crystal & space group & functional & remark & result & measured \\
\hline
Na2MgSnTe4 & I-42m & HSE06 & - & calculated lowest direct bandgap 1.34 eV & - \\
tetragonal SiTe2 & I-42d, no. 122 & HSE06+D3 & - & calculated lowest direct bandgap 1.70 eV; crystallographic density Dx 5.12 g/cm³; E_compound − E_competing phases 12 meV per atom & SiTe2 (phase not stated): density 4.39 g/cm³ \\
orthorhombic AgInTeS & I212121, no. 24 & HSE06 & - & calculated lowest direct bandgap 1.15 eV & - \\
rhombohedral Bi2SnSe4 & R-3m, no. 166 & HSE06+D3 & - & calculated lowest direct bandgap 0.52 eV; crystallographic density Dx 7.49 g/cm³; E_compound − E_competing phases 10 meV per atom & - \\
tetragonal BaCu2S2 & - & r2SCAN & - & calculated lowest direct bandgap 0.74 eV & BaCu2S2 (α, Pnma): band gap 2.3 eV \\
rhombohedral Sm6RuO12 & R-3, no. 148 & r2SCAN & 4f levels left out & calculated lowest direct bandgap 0.12 eV & - \\
CaLa2Se4 & I-42d & HSE06 & - & calculated lowest direct bandgap 2.59 eV & - \\
10H-ZnS & - & r2SCAN & - & calculated lowest direct bandgap 2.72 eV & ZnS (β, F-43m): band gap 3.54 eV (300 K) \\
tetragonal SrCuTeF & P4/nmm, no. 129 & HSE06 & - & calculated lowest direct bandgap 2.61 eV; crystallographic density Dx 5.89 g/cm³; E_compound − E_competing phases -15 meV per atom & - \\
Tl3NbS4 & I-43m & HSE06 & - & calculated lowest direct bandgap 3.13 eV & band gap 2.58 eV \\
orthorhombic Ag2BiO3 & Pnn2, no. 34 & HSE06 & - & calculated lowest direct bandgap 1.86 eV; crystallographic density Dx 8.56 g/cm³; E_compound − E_competing phases 14 meV per atom & optical gap 1.25 eV (roughly, at an unstated temperature, by spectroscopic ellipsometry, on a polycrystal) \\
LiCaBi & Pnma & r2SCAN & - & calculated lowest direct bandgap 0.93 eV & - \\
tetragonal ordered ZnTe0.5S0.5 & P-4m2, no. 115 & HSE06 & - & calculated lowest direct bandgap 1.88 eV; calculated E_gap with SO coupling 1.63 eV; crystallographic density Dx 4.97 g/cm³; E_compound − E_competing phases 66 meV per atom & ZnTe0.5S0.5 (alloy): band gap 2.36 eV \\
rhombohedral BiScO3 & R3c, no. 161 & HSE06 & - & calculated lowest direct bandgap 4.30 eV & - \\
Na2Zn2O3 & P43212 & HSE06 & - & calculated lowest direct bandgap 2.94 eV & - \\
orthorhombic ordered Ga0.2Al0.8Sb & Imm2, no. 44 & r2SCAN & - & calculated lowest direct bandgap 1.51 eV & Ga0.2Al0.8Sb (alloy, F-43m): band gap 1.49 eV (300 K, cast ingot, p-type 8.6e17 to 2.8e18 cm-3, optical) \\
Ga2GeO5 & P-1 & HSE06 & - & calculated lowest direct bandgap 4.76 eV; calculated E_gap with SO coupling 4.67 eV & - \\
pyrite-type CdSe2 & Pa-3, no. 205 & HSE06 & - & calculated lowest direct bandgap 1.69 eV & - \\
hexagonal Ba3Fe2TeO9 & P63mc, no. 186 & r2SCAN+U & - & calculated lowest direct bandgap 2.84 eV & - \\
Ag2HgGeS4 & Pc & HSE06 & - & calculated lowest direct bandgap 1.53 eV & - \\
rhombohedral ordered Cd0.5Zn0.5Te0.5S0.5 & R3m, no. 160 & HSE06+D3 & - & calculated lowest direct bandgap 1.59 eV; calculated E_gap with SO coupling 1.31 eV; crystallographic density Dx 5.40 g/cm³; E_compound − E_competing phases 70 meV per atom & - \\
tetragonal CaO2 & I4/mmm, no. 139 & HSE06 & - & calculated lowest direct bandgap 5.05 eV; crystallographic density Dx 3.26 g/cm³; E_compound − E_competing phases 110 meV per atom & density 3.23 g/cm³ \\
RbErZnSe3 & Cmcm & HSE06 & 4f levels left out & calculated lowest direct bandgap 3.10 eV & - \\
hexagonal K3Mo2Br9 & P63/m, no. 176 & r2SCAN+U+rVV10 & - & calculated lowest direct bandgap 3.09 eV; calculated E_gap with SO coupling 3.05 eV & - \\
tetragonal Cu2CdSiS4 & I-42m, no. 121 & HSE06 & - & calculated lowest direct bandgap 2.33 eV & Cu2CdSiS4 (orthorhombic, Pmn21): band gap 2.45 eV \\
tetragonal BeZnSi2As4 & I-42m, no. 121 & HSE06 & - & calculated lowest direct bandgap 1.32 eV; calculated E_gap with SO coupling 1.05 eV; crystallographic density Dx 4.44 g/cm³; E_compound − E_competing phases 31 meV per atom & - \\
orthorhombic Ce2ThO6 & Immm, no. 71 & HSE06 & - & calculated lowest direct bandgap 3.55 eV & - \\
tetragonal Na2MgGeTe4 & I-42m, no. 121 & r2SCAN & - & calculated lowest direct bandgap 0.57 eV & - \\
orthorhombic ZnSnN2 & Pna21, no. 33 & HSE06 & - & calculated lowest direct bandgap 1.41 eV; calculated E_gap with SO coupling 1.41 eV; crystallographic density Dx 6.55 g/cm³; E_compound − E_competing phases 26 meV per atom & - \\
SnP2S6 & R3 & HSE06 & - & calculated lowest direct bandgap 2.28 eV & - \\
monoclinic Cu3In2GaSe6 & C2, no. 5 & HSE06 & - & calculated lowest direct bandgap 0.99 eV & - \\
tetragonal Ca4P2O & I4/mmm, no. 139 & HSE06+D3 & - & calculated lowest direct bandgap 2.24 eV; crystallographic density Dx 2.74 g/cm³; E_compound − E_competing phases -46 meV per atom & - \\